| Crystal | Space group | System | Functional | Remark | Result | lab value |
|---|---|---|---|---|---|---|
| SnB₂MoO₆ | R3̄ | - | r2SCAN | - | net magnetization 0.20 Bohr magnetons per atom | - |
| Ba₃CaTe₂Se₂ | Ima2 | - | HSE06 | - | formation energy per atom -2.09 eV/atom | - |
| Sc₃Cu intermetallic | Pm3̄m | - | r2SCAN | - | mean Fermi velocity ⟨vF⟩ 1.289 10⁵ m/s | - |
| Ba₄GeBr₁₀ | I4/m | - | GAM | doubtful | hole effective mass (harmonic mean over directions) 1.105 m_0 | - |
| B₄N₂PSb | Cm | - | TM | doubtful: it includes the strain energy of another functional's geometry | formation energy per atom 0.02 eV/atom | - |
| ZrTiN2H2 | P4mm | - | PBEsol | - | calculated band gap 0.00 eV | - |
| MnIr₄CuAl₂ intermetallic | P4/mmm | - | PBEsol | doubtful | net magnetization 0.00 Bohr magnetons per atom | - |
| tantalum niobium molybdenum carbide (TaNb₂MoC₄) | Cm | - | r2SCAN | - | density of states N(E) averaged over approximately EF ± 0.2 eV 0.264 states/eV per atom | - |
| titanium nickel germanide (TiNi₆Ge₆) | P6/mmm | - | r2SCAN+rVV10 | - | calculated band gap 0.00 eV | - |
| MgNi₂ intermetallic | Fd3̄m | - | MACE-MPA-0 (machine-learned potential) | - | longitudinal acoustic velocity (polycrystalline average) 5.792 km s⁻¹; transverse elastic wave velocity in the polycrystal 3.132 km s⁻¹; θD^el 440.9 K | - |
| Ta₃NbRu₃Co intermetallic | Amm2 | - | r2SCAN | - | density of states N(E) averaged over approximately EF ± 0.2 eV 0.811 states/eV per atom | - |
| Ca₂Ta₂O₇ (calcium pyrotantalate) | Fd3̄m | (001) plane strained biaxially by +2% | HSE06 | - | mass density 6.304 g/cm3; mean nearest-neighbour distance 2.063 Å; shortest Ta nearest-neighbour distance 1.977 Å; distance from tantalum to the furthest atom in its first coordination sphere 1.998 Å; strain perpendicular to the (001) plane -1.383 % | - |
| Sc₆Bi₄SeS | C2 | - | PET-MAD-S 1.6 (machine-learned potential) | - | formation energy per atom -1.19 eV/atom | - |
| Fe₂Pt₂CuNi₂ intermetallic | C2/m | - | r2SCAN | doubtful: it includes the strain energy of another functional's geometry | formation energy per atom -0.15 eV/atom | - |
| MgCdZnSe3 | P63mc | - | TASK | - | hole effective mass (harmonic mean over directions) 0.612 m_0; median optical transition energy 7.452 eV | - |
| IrNi₈ intermetallic | I4/mmm | - | SevenNet-l3i5 (machine-learned potential) | - | VRH shear modulus G 87.42 GPa; Young's modulus (Voigt–Reuss–Hill average) 233.7 GPa; C11 390.8 GPa; C12 125.3 GPa; C13 201.0 GPa; C33 308.9 GPa | - |
| Sn3PdNi12 | P4/mmm | - | PBEsol+DMFT | - | calculated band gap 0.00 eV | - |
| MnTiF₆ (manganese(II) hexafluorotitanate) | Fm3̄m | - | PBEsol | - | calculated band gap 1.08 eV | - |
| RuCo₂GeSi₂ | Amm2 | ε_[001] = -1%, uniaxial | PBEsol | - | unit cell dimension a 2.870 Å; b lattice parameter 4.051 Å; lattice constant c 12.00 Å; mass density 8.276 g/cm3; mean nearest-neighbour distance 2.425 Å; shortest Si nearest-neighbour distance 2.397 Å | - |
| YNi₂Ga intermetallic | P6₃/mmc | (0001) plane strained biaxially by -4.5% | BEEF-vdW | - | atomic volume 15.9 Å3/atom | - |
| potassium scandium niobium oxide (KSc₂NbO₆) | R3 | - | MACE-MPA-0 (machine-learned potential) | - | atomic volume 13.3 Å3/atom | - |
| Co2Al5 | R-3m | spins ferromagnetic | PBEsol | - | formation energy per atom -0.16 eV/atom | Co2Al5 (ε, P63/mmc): formation enthalpy -294 kJ/mol |
| B₂PN | I4̄2d | - | r2SCAN | - | bulk elastic modulus 243 GPa | - |
| gallium indium nitride (Ga₄In₃N₇) | R3m | - | HSE06 | - | calculated band gap 1.29 eV | - |
| orthorhombic palladium monogermanide | - | 7.5 GPa | r2SCAN | - | atomic volume 15.4 Å3/atom | PdGe (Pnma) at ambient pressure: volume 15.75 Å³/atom (diffraction) |
| Ga₄SnSb₂Te | Cm | - | HSE06 | doubtful: it includes the strain energy of another functional's geometry | total energy with respect to the I4̄2m-ordered phase 32.17 meV/atom | - |
| SnCu2Zn3O6 | P31m | - | PBEsol | without LO-TO splitting | highest optical phonon frequency at Γ 576 1/cm | - |
| L12 FePt₃ | - | (001) plane strained biaxially by -0.8% | r2SCAN | not the ground state | net magnetization 1.24 Bohr magnetons per atom | unstrained FePt3 (disordered fcc, Fm-3m): saturation moment per atom 1 μB (disordered by cold working, low temperature) |
| ZnGeF₆ (zinc fluorogermanate) | P3̄1c | - | OFR2 | - | electron effective mass 0.49 m_0 | - |
| TiCo2Ge | P4/mmm | - | r2SCAN | - | mass density 8.040 g/cm3; mean nearest-neighbour distance 2.517 Å | - |
| Y2SnN | P63/mmc | - | PET-MAD-S 1.6 (machine-learned potential) | - | formation energy per atom -1.33 eV/atom | - |
| Bi3SbS3 | P21/m | -2% biaxial strain in the (100) plane | revM06 | - | calculated lowest direct bandgap 2.549 eV | - |